{"formula": "GaSb", "xc": "HSEsol", "cell volume per atom [Å3/atom]": 28.1}
{"formula": "Gd3CuO6", "sg": "P-1", "case": "temperature: 300, grain: 50", "xc": "r2SCAN+U", "Γ_4ph/Γ_total of heat-carrying phonons at 300 K (r2SCAN+U, BTE) [%]": 13.5, "mean free path at which the normalized cumulative κph reaches 0.5 at 300 K in r²SCAN+U BTE calculations [nm]": 16.6, "normalised phonon thermal conductivity κph/κph,bulk at grain size d = 50 nm and T = 300 K (r2SCAN+U) [%]": 69.3}
{"formula": "Zn5Te4Se", "sg": "I-4", "xc": "G0W0@r2SCAN (with r2SCAN's spin-orbit coupling added)", "calculated lowest direct G₀W₀ quasiparticle gap including SOC [eV]": 2.18, "calculated energy difference between the lowest direct and fundamental quasiparticle gaps (G₀W₀ including spin–orbit coupling) [eV]": 0.00}
{"formula": "PbTaSe2", "sg": "P-6m2", "xc": "r2SCAN+rVV10", "a-axis plasma energy ħω_p [eV]": 4.62, "ħω_p,b [eV]": 4.62, "unscreened plasma frequency along c [eV]": 2.30, "max. eigenvalue of the ωp tensor [eV]": 4.62}
{"formula": "alpha-PbO2-type GeO2", "lab value": "GeO2 (rutile-type, P42/mnm): highest zone-centre phonon 873 cm⁻¹ (300 K, micro-Raman spectroscopy)", "xc": "r2SCANh", "remark": "without LO-TO splitting", "highest-frequency Γ mode without LO–TO splitting [cm^-1]": 842}
{"formula": "Gd3ZnAlS7", "sg": "P63", "xc": "DFT-r2SCAN", "mean free path above which phonons carry half of the heat at 300 K (Boltzmann transport, r²SCAN) [nm]": 26.8, "relative weight of four-phonon processes in the scattering of heat-conducting phonons at 300 K (r2SCAN Boltzmann transport) [%]": 8.3}
{"formula": "CoNiSi4", "sg": "R-3m", "case": "gap: HSE06", "xc": "r2SCAN, with independent particles", "absorber thickness for OD = 3 at λ = 193 nm [nm]": 37, "n (film, λ = 193 nm)": 2.30, "193 nm k value of the film": 2.79}
{"formula": "TlScMo2O8", "sg": "P-3m1", "xc": "DFT-r2SCAN", "incompressibility [GPa]": 38}
{"formula": "Y2SnTe", "sg": "R-3m", "xc": "the bands' velocities (r2SCAN, with PBEsol's spin-orbit correction)", "Drude plasma frequency calculated with r2SCAN [eV]": 2.00}
{"formula": "Ag4TeSe5", "sg": "I4/m", "case": "(310) slab", "xc": "r2SCAN+rVV10", "E_vac − EF [eV]": 5.18}
{"formula": "NiAs-type TiSb", "xc": "r2SCAN, for the best-conducting or the mean polarisation", "remark": "above a zero of ε1 at 0.95 eV that is too damped to count", "energy ħω_pl of the lowest plasma resonance (highest-conductivity or mean polarisation) [eV]": 18.11}
{"formula": "Cu2MgSnTe4", "sg": "I-4", "xc": "r2SCAN+rVV10", "G [GPa]": 20, "elastic modulus [GPa]": 52}
{"formula": "Ga4Sb3P", "sg": "P-43m", "xc": "r2SCAN+rVV10", "crystallographic density Dx [g/cm3]": 5.36, "energy above the convex hull of competing phases [meV/atom]": 51, "cohesive energy (E_coh) [eV/atom]": 3.24}
{"formula": "BaSrO2", "sg": "R-3m", "xc": "DFT-r2SCAN", "crystallographic density Dx [g/cm3]": 5.57, "energy above the convex hull of competing phases [meV/atom]": 23, "cohesive energy (E_coh) [eV/atom]": 5.22}
{"formula": "DyNiBi", "sg": "F-43m", "xc": "DFT-HSE06", "remark": "4f levels left out", "calculated smallest direct band-gap energy Eg,dir [eV]": 1.17}
{"formula": "Bi2FeGaO6", "sg": "P1", "xc": "r2SCAN+U", "incompressibility [GPa]": 82}